DFT results

* molybdenum rhenium sulfide Mo3ReS8 (Imm2), +2.4% strain along [100], no Poisson relaxation: GFN1-xTB (tight binding) (remark: doubtful: it relaxed to a cell whose proportions differ from the given one's by over 8%) density of states within about 0.4 eV of the Fermi energy 0.226 states/eV per atom, strain energy 4.176 meV/atom, σ (uniaxial, tension positive) 3.061 GPa
* NiPS3 (C2/m), +1% biaxial strain in the (001) plane, other dimensions held: SCAN maximum spin magnetic moment on a single atom 1.386 Bohr magnetons; vs expt.: unstrained NiPS3 (monoclinic layered honeycomb, C2/m): ordered moment 1.05 μB (for Ni, quoted from earlier experiment)
* Al6As3PSb2 (Cm), P = 4 GPa: GGA-PBE longest Sb bond length in the first coordination shell 2.631 Å, (V − V_0)/V_0 -5.552 %
* GaNbC2 (P63mc), +3% biaxial strain in the (11-20) plane: GGA-PBEsol (remark: doubtful: the gap is so narrow that the bands may be inverted) electron effective mass 0.33 m_e
* S4SeZn5 (R3m), uniaxially strained by -1% along [0001]: PET-OMat-S (machine-learned potential) volume per atom 20.8 Å³/atom
* O2Si (Pnma): TPSS (remark: doubtful: it includes the strain energy of another functional's geometry) relative energy (anatase structure taken as zero) -29.02 meV/atom
* SeTeW (P3m1), -3.6% equibiaxial strain in (0001), other strain components zero: rev-vdW-DF2 mean nearest-neighbour distance 2.603 Å, minimum distance from W to its nearest neighbors 2.528 Å, longest W bond length in the first coordination shell 2.708 Å
* L10 NiPt, P = 8 GPa: AM05 volume per atom 12.3 Å³/atom
* cesium lead chloride CsPbCl3 (R3m), biaxially strained by -0.5% in the (0001) plane: GGA-PBEsol strain energy 0.098 meV/atom, average of the two in-plane principal stresses (tension taken as positive) -0.093 GPa
* Pb2AlBiO6 (P4/mmm): MACE-MPA-0 (machine-learned potential) volume per atom 13.8 Å³/atom
* C2SiZr (P63mc), +1.5% equibiaxial strain in (0001), other strain components zero: GLLB-SC electron effective mass 0.59 m_e
* vulcanite CuTe (Pmmn): r2SCAN+D3(BJ) compression modulus 33 GPa